Simulation summary

At the r2SCAN+rVV10 level, Pb2SBr2 (Cmcm) shows a theoretical E_gap of 2.00 eV.
According to HSE06, a (010) slab of ZnCsAs (C2/m) (4.2 Å thick film) has a theoretical E_gap of 0.85 eV.
At the HSE06 level, a (100) slab of CuSr2O2ClI (I4mm) (7.9 Å thick film) shows a theoretical E_gap of 0.00 eV.
At the revPBE0 level, Hg3Zn5Mg2S6Se4 (C2) shows a theoretical E_gap of 2.76 eV.
At the HSE06 level, the (110) surface of MgLaZnIn (F-43m) (10.2 Å film) shows a theoretical E_gap of 0.00 eV.
According to HSE12s, GaNi2Sc (Fm-3m) has a theoretical E_gap of 0.00 eV.
According to rVV10, an ultrathin sheet of VHfS2Se2 (Pm) (1 ML) has a theoretical E_gap of 0.00 eV.
At the TASK level, SnHfS3Se (Imm2) shows a theoretical E_gap of 0.99 eV.
According to HSE06, the (100) surface of FrAuI2Cl (I4/mmm) (8.1 Å film) has a theoretical E_gap of 1.95 eV.
At the HSE06 level, ZnCd2Se3 (P3m1) shows a theoretical E_gap of 1.58 eV. As measured, ZnCd2Se3 (alloy, P63mc) has a band gap of 1.99 eV (295 K, photoluminescence).
According to HSE06, an ultrathin sheet of GeBiSbTe4 (Pm) (1 ML) has a theoretical E_gap of 0.65 eV. When bulk GeBiSbTe4 (trigonal, R-3m) is measured, the band gap is 0.2 eV.
According to BEEF-vdW, a (110) slab of GaNi2Sc3 (P4/mmm) (4.5 Å thick film) has a theoretical E_gap of 0.00 eV.
At the LDA level, a (001) slab of ordered Si0.5Sn0.5 (I2_13) (3.6 Å thick hydrogen-passivated film) shows a theoretical E_gap of 1.51 eV.
According to HSE06+D3, an ultrathin sheet of SbAsTe3 (Pnma) (2-layer stack) has a theoretical E_gap of 1.02 eV.
According to r2SCAN+SOC, a (001) slab of Cu5Au2Pd4 (C2/m) (11.6 Å thick film) has a theoretical E_gap of 0.00 eV.
According to PBEsol, a (100) slab of La5P4S (I4/mmm) (8.4 Å thick film) has a theoretical E_gap of 0.00 eV.